{"formula": "ordered Cd0.5Zn0.5Te", "sg": "P3m1", "xc": "DFT-PBEsol", "remark": "without LO-TO splitting", "top zone-centre optical mode [cm^-1]": 176}
{"formula": "rutile germania", "xc": "PET-OMAD-S (machine-learned potential)", "remark": "without LO-TO splitting", "top zone-centre optical mode [cm^-1]": 810, "experiment": "highest zone-centre phonon = 870 cm⁻¹ (rutile, single crystal, nonpolarized backscattering Raman)"}
{"formula": "B2 ScAg", "sg": "Pm-3m", "xc": "PET-OMAD-S (machine-learned potential)", "remark": "without LO-TO splitting", "top zone-centre optical mode [cm^-1]": 171}
{"formula": "rock-salt SnSb", "sg": "Fm-3m", "xc": "PET-OMAD-S (machine-learned potential)", "remark": "without LO-TO splitting", "top zone-centre optical mode [cm^-1]": 83}
{"formula": "LiBGeO4", "sg": "I-4", "case": "at 6 GPa", "xc": "DFT-PBEsol", "remark": "without LO-TO splitting", "top zone-centre optical mode [cm^-1]": 960}
{"formula": "hcp Mg", "sg": "P63/mmc", "case": "+4.5% biaxial strain in the (10-10) plane, other dimensions held", "xc": "PBE+rVV10L", "remark": "without LO-TO splitting", "top zone-centre optical mode [cm^-1]": 208, "experiment": "unstrained Mg (hcp, P63/mmc): highest zone-centre phonon = 7.23 THz (290 K, Γ3+ mode, from force-constant fit to measured phonon data)"}
{"formula": "ordered Ge0.25Si0.75", "sg": "P3m1", "case": "biaxial ε∥ = +0.8%, (0001) plane", "xc": "DFT-PBEsol", "remark": "without LO-TO splitting", "top zone-centre optical mode [cm^-1]": 482, "experiment": "Ge0.25Si0.75 (diamond-type random alloy, Fd-3m): highest zone-centre phonon = 502 cm⁻¹ (film, 300 K, Raman scattering)"}
{"formula": "WTaGe", "sg": "P3m1", "xc": "DFT-r2SCAN", "remark": "without LO-TO splitting", "top zone-centre optical mode [cm^-1]": 256}